Computed values

We ran LDA on MnFe2Co4Ni5 (space group #47) (remark: doubtful: it includes the strain energy of another functional's geometry) and found that its formation energy from the elements is 0.01 eV per atom. We ran PBEsol on TiCuAl3 (space group #156) and found that its formation energy from the elements is -0.13 eV per atom. When Pd4SiGe3 (space group #146) is calculated with PBE, the formation energy from the elements is -0.35 eV per atom. We ran PET-MAD-S 1.6 (machine-learned potential) on PdCd3 (space group #221) and found that its formation energy from the elements is -0.24 eV per atom. When costibite (cobalt sulfoantimonide) is calculated with LDA, the formation energy from the elements is -0.48 eV per atom. When Ta3NbN4 (space group #6) is calculated with PBE, the formation energy from the elements is -0.81 eV per atom. When Hf4NbC3N2 (space group #44) is calculated with PET-MAD-S 1.6 (machine-learned potential), the formation energy from the elements is -1.40 eV per atom. We ran LDA on Si5GeN8 (space group #166) (remark: doubtful: it includes the strain energy of another functional's geometry) and found that its formation energy from the elements is -1.36 eV per atom. We ran PET-OMat-S (machine-learned potential) on Mn2ZnAl (space group #123) and found that its formation energy from the elements is -0.14 eV per atom. When BaAgNiP2 (space group #119) is calculated with PBEsol, the formation energy from the elements is -0.50 eV per atom. When rutile rhodium(IV) oxide is calculated with optB88-vdW, the formation energy from the elements is -1.09 eV per atom. When it is measured, the formation enthalpy is -244.9 kJ/mol (powder, 298.15 K, solid-state EMF cell). We ran r²SCAN on Ca4Si6BC (space group R3) (remark: doubtful: it includes the strain energy of another functional's geometry) and found that its formation energy from the elements is -0.24 eV per atom. We ran LDA on CaMgRh4O8 (space group #216) and found that its formation energy from the elements is -1.61 eV per atom. We ran PBEsol on Nb2C (niobium hemicarbide) (space group #164) and found that its formation energy from the elements is -0.55 eV per atom. As measured, Nb2C (α, orthorhombic) has a formation enthalpy of -0.6436 eV/atom. We ran PBE+D3(BJ) on SbNbSe4 (space group #10) and found that its formation energy from the elements is -0.49 eV per atom. When rock-salt PbSe (space group Fm-3m) is calculated with PBE (remark: doubtful: it includes the strain energy of another functional's geometry), the formation energy from the elements is -0.55 eV per atom. As measured, it has a formation enthalpy of -102.9 kJ/mol (298 K).